Computed values

1. Ga4V2O9 [C2/m]: r2SCAN+U bulk modulus 180 GPa
2. Sc2HfSe4 [Cmmm]: phonons alone in r2SCAN, at 300 K mean free path of electrons at 300 K in r2SCAN 2.9 nm
3. KNd(CO3)2 [Pmn21], (101) surface: r2SCAN+rVV10 surface energy 0.58 J/m2
4. Gd₂SnI₂ [R3̄m], temperature: 300, mass of: Sn, mass: 12.0: Boltzmann equation in r2SCAN+rVV10, with Sn's mass set to 12 (remark: without scattering by spins) lattice thermal conductivity along b at 300 K by the Boltzmann equation in r2SCAN, with one element's mass changed 5.13 W/(m K), lattice thermal conductivity along c at 300 K by the Boltzmann equation in r2SCAN, with one element's mass changed 0.89 W/(m K)
5. NaHg₇ [Fm3̄m]: DFT (r2SCAN) bulk modulus 23 GPa
6. Cu₂InAlSe₄ [I4̄]: r2SCAN+rVV10 lattice thermal conductivity in its best direction at 300 K by the Boltzmann equation in r2SCAN 5.53 W/(m K)
7. double perovskite YNMO: r2SCAN+U magnetic moment 0.50 μB/atom [measured: saturation moment per atom = 0.485 μB (polycrystal, magnetisation at 5 K and 5 T)]
8. InI2 [Pnna]: G0W0 from r2SCAN electrons' onset of fast impact ionisation by G0W0 7.5 eV, calculated band gap by G0W0, as the ionisation rates use it 3.78 eV, holes' onset of fast impact ionisation by G0W0 11.5 eV, lifetime of electrons 15 eV above the conduction bottom by G0W0 0.79 fs
9. Ca₆VO₈ [Fm3̄m]: DFT (r2SCAN) formation energy -3.12 eV/atom
10. BaCrTeO₆ [C2]: hybrid DFT (HSE06) free path beyond which half of the heat is carried at 300 K by the Boltzmann equation in HSE06 16.2 nm, share of the heat-carrying phonons' scattering that is by four-phonon collisions at 300 K by the Boltzmann equation in HSE06 4.8 %
11. manganese metagermanate ilmenite: DFT (r2SCAN) density 5.58 g/cm³, energy above competing phases -12 meV/atom, cohesive energy 5.00 eV/atom [measured: MnGeO3 (orthopyroxene (enstatite type), Pbca): density = 4.777 g/cm³ (X-ray lattice constants)]
12. La₃MnFeS₇ [P6₃]: DFT (r2SCAN) magnetic moment 0.00 μB/atom
13. Sn₅S₆ [C2/m]: r2SCAN+rVV10 formation energy -0.43 eV/atom
14. CsGdZnO₃ [Cmcm]: derived from displacements and Berry phases for the dielectric response (r2SCAN) lowest polar vibration 23 cm⁻¹
15. Ti₆MoCo₅ [Immm]: DFT (r2SCAN) mean ε2 of the transitions between bands from 800 to 2500 nm 26.4, mean absorption of a small sphere in water from 700 to 1350 nm 4.1 μm² per μm³, mean absorption of a small sphere in water from 400 to 700 nm 8.1 μm² per μm³
16. zinc-blende silicon carbide: r2SCAN with the gap of HSE06, with independent particles highest principal refractive index at 1550 nm 2.48